DFT (PBEsol) run on lanthanum arsenide (F-43m, #216), external pressure of 1 GPa finished: atomic volume = 37 Å^3/atom [lab value: LaAs (Fm-3m) at ambient pressure: volume = 29.09 Å³/atom (diffraction)]
PET-MAD-S 1.6 (machine-learned potential) run on Al1 Si2 Ti3 (P63/mmc, #194) finished: atomic volume = 17 Å^3/atom
DFT (PBEsol) run on Fe2CoAg (Pmmm) finished: atomic volume = 13 Å^3/atom
PET-MAD-S 1.6 (machine-learned potential) run on CsScBr2Cl (P4/mmm), +2.25% biaxial strain in the (110) plane finished: atomic volume = 31 Å^3/atom
PET-OMAD-S (machine-learned potential) run on titania (P6222, #180) finished: atomic volume = 20 Å^3/atom [lab value: TiO2 (P42/mnm): volume = 10.38 Å³/atom (diffraction)]
DFT (PBE) run on TaSbS5 (I4mm) finished: atomic volume = 35 Å^3/atom
DFT (PBE) run on AlB2-type titanium diboride (P6/mmm, #191) finished: atomic volume = 9 Å^3/atom [lab value: volume = 8.59 Å³/atom (diffraction)]
DFT (PBE) run on ZrTiO4 (P4/mmm) finished: atomic volume = 10 Å^3/atom
PET-OMAD-S (machine-learned potential) run on HfW2MoSi4 (Pmmm), at 10 GPa finished: atomic volume = 14 Å^3/atom
DFT (PBE) run on Mg6 S7 Zn1 (R-3m, #166), +0.75% uniaxial deformation along [0001] finished: atomic volume = 18 Å^3/atom
DFT (PBE) run on chalcopyrite cadmium silicon arsenide, under biaxial strain of +4.5% in the (001) plane finished: atomic volume = 26 Å^3/atom
r2SCAN meta-GGA run on Cu1 Ni2 S4 (Fd-3m, #227) finished: atomic volume = 15 Å^3/atom
PBE+D3(BJ) run on platinum(IV) sulfide (P-3m1, #164) finished: atomic volume = 17 Å^3/atom [lab value: volume = 18.26 Å³/atom (diffraction)]
SevenNet-0 (machine-learned potential) run on Ge1 Pt1 Ru1 Si1 (Pmc21, #26) finished: atomic volume = 15 Å^3/atom
MACE-MPA-0+D3(BJ) (machine-learned potential) run on Al3 Ga1 Se6 (R3, #146) finished: atomic volume = 20 Å^3/atom
PBEsol+D3(BJ) run on wurtzite CuCl (P63mc) finished: atomic volume = 18 Å^3/atom [lab value: volume = 21.25 Å³/atom (diffraction)]
RPBE run on α-Sn (Fd-3m) finished: atomic volume = 38 Å^3/atom [lab value: volume = 34.19 Å³/atom (diffraction)]
GFN1-xTB (tight binding) run on Hf1 O8 Ti3 (Immm, #71) finished: atomic volume = 10 Å^3/atom
DFT (PBE) run on Al1 As2 Ga1 (P3m1, #156) finished: atomic volume = 24 Å^3/atom
r2SCAN meta-GGA run on Pb2SnTiO6 (Pmm2) finished: atomic volume = 13 Å^3/atom
DFT (PBEsol) run on S2 Se3 Te1 Zn6 (P3m1, #156) finished: atomic volume = 22 Å^3/atom
EAM (force field) run on Al2 Cu1 Ti1 (R3m, #160) finished: atomic volume = 16 Å^3/atom
SevenNet-l3i5 (machine-learned potential) run on beta-NaFeO2-type lithium indium sulfide finished: atomic volume = 24 Å^3/atom [lab value: volume = 22.43 Å³/atom (diffraction)]
DFT (PBEsol) run on CoCuSi4 (R-3m), at 8 GPa finished: atomic volume = 13 Å^3/atom
DFT (PBE) run on Ruddlesden-Popper strontium orthostannate (I4/mmm, #139), under biaxial strain of -1.2% in the (100) plane finished: atomic volume = 15 Å^3/atom
MACE-MPA-0 (machine-learned potential) run on Hf1 O4 W1 (Cmmm, #65), under biaxial strain of +2.4% in the (001) plane (remark: doubtful: it relaxed to a cell whose proportions differ from the given one's by over 8%) finished: atomic volume = 13 Å^3/atom
DFT (PBE) run on high-temperature clinoenstatite (magnesium metasilicate), -0.5% uniaxial deformation along [100] finished: atomic volume = 11 Å^3/atom [lab value: unstrained MgSiO3 (Pbca): volume = 10.41 Å³/atom (diffraction)]
PET-OMat-S (machine-learned potential) run on phenacite-type germanium(IV) nitride, under biaxial strain of +2.4% in the (0001) plane finished: atomic volume = 13 Å^3/atom
DFT (PBE) run on Si11 Sn1 (Cm, #8), external pressure of 6 GPa finished: atomic volume = 22 Å^3/atom
r2SCAN meta-GGA run on Al1 O4 Sc1 Zn1 (R3m, #160), under biaxial strain of +2% in the (0001) plane finished: atomic volume = 11 Å^3/atom
PET-OMAD-S (machine-learned potential) run on HfTiGeSi3 (C2), -1% uniaxial strain along [100] finished: atomic volume = 15 Å^3/atom
DFT (PBE) run on Mg2 S1 Se1 (P3m1, #156) finished: atomic volume = 25 Å^3/atom